{"compound": "monoclinic Pt2SeS3", "space_group": "C2/m", "method": "r2SCAN + spin-orbit coupling", "valence spin splitting [meV]": 0.00, "valence spin splitting coefficient α [eV Å]": 0.00, "conduction spin splitting [meV]": 0.00, "conduction spin splitting coefficient α [eV Å]": 0.00}
{"compound": "C2H20CdN6O12S2", "space_group": "P-1", "method": "r2SCAN+rVV10", "distance to the next valence band [eV]": 0.01}
{"compound": "rhombohedral CuBiP2Se6", "space_group": "R-3", "method": "HSE06", "calculated band gap [eV]": 1.74, "experimental value": "CuBiP2Se6 (P-31c): band gap 1.2 eV (powder, 295 K, diffuse reflectance)"}
{"compound": "monoclinic Bi4SnIn3", "space_group": "C2/m", "system": "tin-119 Mössbauer spectra", "method": "r2SCAN+rVV10", "isomer shift against CaSnO3 or SnO2 (Sn) [mm/s]": 2.75, "quadrupole splitting (Sn) [mm/s]": 0.31, "field gradient Vzz (Sn) [×10²¹ V/m²]": -3.68, "field gradient's asymmetry (Sn)": 0.36}
{"compound": "FeAgAl2", "space_group": "P4/mmm", "method": "r2SCAN", "largest spin moment within a sphere [μB]": 1.48}
{"compound": "Ag2CrTi2S6", "space_group": "C2/m", "method": "r2SCAN", "energy above hull [meV/atom]": 39, "cohesive energy [eV/atom]": 4.35, "density [g/cm³]": 4.36}
{"compound": "monoclinic TlHP2O7", "space_group": "P2_1/c", "method": "r2SCAN", "energy above hull [meV/atom]": 0.0, "cohesive energy [eV/atom]": 4.66, "density [g/cm³]": 4.43, "formation energy with spin-orbit coupling [eV/atom]": -1.822}
{"compound": "Pd6Zn2Bi", "space_group": "C2/m", "method": "r2SCAN", "mean Bader basin volume (Pd) [Å³]": 16.8, "mean Bader basin volume (Zn) [Å³]": 11.6, "mean Bader basin volume (Bi) [Å³]": 20.9}
{"compound": "ScTaFeRu", "space_group": "F-43m", "method": "r2SCAN", "mean Bader basin volume (Sc) [Å³]": 9.4, "mean Bader basin volume (Ta) [Å³]": 15.2, "mean Bader basin volume (Fe) [Å³]": 15.4, "mean Bader basin volume (Ru) [Å³]": 20.7}
{"compound": "tetragonal InNi2Ti2", "space_group": "P4/mbm", "method": "r2SCAN", "unscreened plasma energy of free electrons [eV]": 3.54, "least unscreened plasma energy over polarisations [eV]": 2.10, "lowest plasmon [eV]": 14.40, "plasmonic quality −ε1/ε2 at 633 nm": 0.09, "sunlight absorbed by an opaque piece [%]": 41, "daylight through a 10 nm film [%]": 18}
{"compound": "orthorhombic TiHf3N2", "space_group": "Amm2", "method": "r2SCAN", "states at Fermi level with spin-orbit coupling [per eV per atom]": 0.42, "cohesive energy with spin-orbit coupling [eV/atom]": 6.74}
{"compound": "orthorhombic HfSc3Y", "space_group": "Pmma", "method": "r2SCAN", "states at the Fermi level per eV per atom of its element (Y 4d)": 0.97, "states at the Fermi level per eV per atom of its element (Sc 3d)": 1.06, "states at the Fermi level per eV per atom of its element (Hf 5d)": 1.16}